First-principles data

intermetallic Fe3Ga (space group Pm-3m), lattice fixed to that of Fe3Si by PBEsol => ⟨d_NN⟩ 2.502 Å, average Ga-site bond length (12 nearest neighbors) 2.502 Å
Al7GaN4P4 (space group Pm), [010], [001] shear strain component = +1.5% by HSE06 (remark: doubtful: the step to a band edge, which was taken from another method's bands, may not hold here) => calculated band gap 0.4 eV
La3AlO6 (space group Pm) by PBE0@PBE => calculated lowest direct bandgap 5.662 eV
TiGe (titanium germanide) (space group P63/mmc), initial structure: NiAs type by r²SCAN => ΔE_f -0.5 eV/atom
SrCaAsBr (space group Pmm2), lattice fixed to that of SrCaAsI by rev-vdW-DF2 => isotropic shear modulus μ (Hill approximation) 3.08 GPa, E_Hill 8.64 GPa, ν_H 0.402, longitudinal wave speed c_L in a polycrystal 2.673 km/s, transverse acoustic velocity v_T in polycrystalline form 1.080 km/s
intermetallic PtRhCo2 (space group R-3m) by LDA (remark: doubtful: it includes the strain energy of another functional's geometry) => ΔE_f 0.1 eV/atom
HfIr2NiSi4 (space group Pm), +0.8% biaxial strain in the (010) plane by PBE => volume per atom 15 Å^3/atom
KO (space group P-62m) by PBEsol => volume per atom 18 Å^3/atom; vs observed: KO (Cmce): volume 19.10 Å³/atom (diffraction)
intermetallic Mn3Fe3Ga2 (space group Amm2), -3% (010) biaxial strain by SevenNet-0 (machine-learned potential) => total energy per atom referenced to zero strain 9.943 meV/atom, mean in-plane stress (negative in compression) -3.642 GPa
Ga6P5As (space group P-4m2), +1% uniaxial deformation along [100], cell otherwise fixed by GLLB-SC => conduction-band effective mass 0.32 mₑ
Au3TaSe2Te2 (space group Cmm2) by PBEsol => transverse acoustic velocity v_T in polycrystalline form 1.434 km/s, Θ_D (elastic) 155.9 K
GaAl6P7 (gallium aluminum phosphide) (space group R3m), +3% uniaxial deformation along [1-100] by PBEsol => volume per atom 21 Å^3/atom
W4S5Se3 (space group Pm), +2% (001) biaxial strain by LDA => harmonic mean of the directional hole effective masses 0.678 mₑ
In4AsN3 (space group P-43m) by MACE-MPA-0 (machine-learned potential) (remark: without LO-TO splitting) => highest phonon wavenumber at q = 0 (without LO–TO splitting) 453 1/cm
WO2Se (space group P4/mmm) by SCAN (remark: doubtful: it includes the strain energy of another functional's geometry) => ΔE_f -1.4 eV/atom
NiAs-type PtSn (space group P63/mmc), +1% uniaxial deformation along [11-20] by PBE => volume per atom 21 Å^3/atom; vs observed: unstrained PtSn (P63/mmc): volume 19.91 Å³/atom (diffraction)